Simulation summary

- bixbyite Sc2O3: PBE+D3 atomic volume 12 Å³/atom [observed: volume = 11.89 Å³/atom (296 K, diffraction)]
- orthorhombic Mg2Cu [Fddd, #70]: r²SCAN atomic volume 18 Å³/atom [observed: volume = 18.22 Å³/atom (diffraction)]
- Th2S3 [Pnma]: GGA-PBEsol atomic volume 22 Å³/atom [observed: volume = 23.61 Å³/atom (diffraction)]
- ferruccite (NaBF4): optB86b-vdW atomic volume 12 Å³/atom [observed: volume = 12.11 Å³/atom (diffraction)]
- TiAl3-type TaPd3: r2SCANh atomic volume 15 Å³/atom [observed: volume = 15.01 Å³/atom (diffraction)]
- L21 Rh2CuSn: AM05 atomic volume 14 Å³/atom [observed: volume = 14.51 Å³/atom (diffraction)]
- NiWO4 [P2/c]: r2SCAN+D3 atomic volume 11 Å³/atom [observed: volume = 10.65 Å³/atom (diffraction)]
- Laves phase CsBi2 [Fd-3m]: revPBE atomic volume 41 Å³/atom
- A15 V3Si [Pm-3n]: B3LYP atomic volume 13 Å³/atom [observed: volume = 13.15 Å³/atom (diffraction)]
- NdIr2 [Fd-3m]: r²SCAN atomic volume 19 Å³/atom [observed: volume = 18.33 Å³/atom (diffraction)]
- orthorhombic CsDyZnTe3 [Cmcm, #63]: r2SCAN0 atomic volume 37 Å³/atom [observed: volume = 35.46 Å³/atom (153 K, diffraction)]
- orthorhombic Cr2SiO4 [Fddd, #70]: GGA-PBEsol (remark: it relaxed far from the starting structure) atomic volume 11 Å³/atom [observed: volume = 10.89 Å³/atom (diffraction)]
- scheelite LiGdF4: vdW-DF-cx atomic volume 13 Å³/atom
- pyrite-type OsTe2: HSE06+D3 atomic volume 21 Å³/atom [observed: volume = 21.81 Å³/atom (diffraction)]
- orthorhombic K2AgVS4 [Fddd, #70]: LAK atomic volume 27 Å³/atom [observed: volume = 26.18 Å³/atom (diffraction)]
- Zn2MoO4(TeO3) [P21]: AM05 atomic volume 14 Å³/atom [observed: volume = 14.14 Å³/atom (293 K, diffraction)]
- cubic Laves phase LuIr2: PET-MAD (a learned potential that was trained on r2SCAN), at its own relaxed structure and not DFT's atomic volume 17 Å³/atom [observed: volume = 17.25 Å³/atom (diffraction)]
- jeppeite (K2Ti6O13) [C2/m]: optB86b-vdW atomic volume 13 Å³/atom [observed: volume = 12.73 Å³/atom (diffraction)]
- trigonal Pb5Ge3O11 [P3, #143]: BEEF-vdW atomic volume 18 Å³/atom [observed: volume = 16.76 Å³/atom (diffraction)]
- PbBrF [P4/nmm]: r2SCAN+D4 atomic volume 22 Å³/atom [observed: volume = 22.10 Å³/atom (diffraction)]
- zinc-blende CdS: HSE atomic volume 26 Å³/atom [observed: volume = 24.81 Å³/atom (diffraction)]
- CdI2-type MgI2 [P-3m1, #164]: r2SCAN+D3 atomic volume 34 Å³/atom [observed: volume = 34.18 Å³/atom (150 K, diffraction)]
- rhombohedral NiCO3 [R-3c, #167]: PET-OMATPES (a learned potential that was trained on r2SCAN), at its own relaxed structure and not DFT's atomic volume 9 Å³/atom [observed: volume = 8.98 Å³/atom (diffraction)]
- CdCl2-type NiI2 [R-3m, #166]: DFT-LDA atomic volume 25 Å³/atom